Calculated properties

Formula, Space group, Theory, Result, lab value
vacancy-ordered double perovskite cesium hafnium chloride, -, DFT-HSE06, theoretical least direct gap 5.54 eV, "optical gap = 5.6 eV (powder, photoluminescence excitation maximum of the intrinsic 375 nm emission)"
Se1 Te1 W1, P6̄m2, DFT-HSE06, theoretical least direct gap 0.88 eV, -
Li4Ti5O12, Imma, DFT-HSE06, theoretical least direct gap 4.31 eV; density 3.51 g/cm³, "Li4Ti5O12 (alloy, Fd-3m): band gap = 3.14 eV (film, 295 K, spectroscopic ellipsometry); Li4Ti5O12 (spinel, Fd-3m): density = 3.5 g/cm³ (theoretical (X-ray) density)"
F1 Sb1 Sr1 Zn1, P4/nmm, DFT-HSE06, theoretical least direct gap 0.56 eV; theoretical band gap with spin-orbit coupling 0.34 eV, -